Calculations on Na3GaP2 (No. 72) with DFT (r2SCAN) yield a net moment of 0.00 μB/atom.
Calculations on Cs2CuNbSe4 (Fddd) with r2SCAN+rVV10 yield a volume of 32.9 Å³/atom. Measurements on it find a volume of 33.39 Å³/atom (293 K, diffraction).
With DFT (PBE), we obtain for Rb4MnSe3 (No. 9) a density of 2.97 g/cm³, an energy above competing phases of 124 meV/atom and a cohesive energy of 2.74 eV/atom.
Calculations on BaSm2PtO5 (P4/mbm) with PET-OMat corrected by r2SCAN, by classical dynamics yield a mean linear thermal expansion from 300 K to 1200 K in dynamics under a potential corrected by DFT of 12.8 10⁻⁶/K.
Calculations on K4Cu2Sb3Te8 (No. 160) with DFT (r2SCAN) yield a net moment of 0.00 μB/atom.
Calculations on tricalcium dibismuthide (Ca3Bi2) (No. 167) with r2SCAN+rVV10 yield a density of 4.64 g/cm³, an energy above competing phases of 103 meV/atom and a cohesive energy of 3.30 eV/atom.
With DFT (r2SCAN), we obtain for the (101) surface plane of NbOs2Ir (No. 123) a surface energy of 3.13 J/m2.
With hybrid DFT (HSE06), we obtain for cubic thallium manganese trichloride a largest atomic moment of 4.47 μB, a magnetisation of 0.00 T and a lead of parallel spins over the best other order of -44 meV per magnetic atom. Experimentally, TlMnCl3 (phase not stated) has an ordered moment of 4.7 μB (for Mn, 77 K).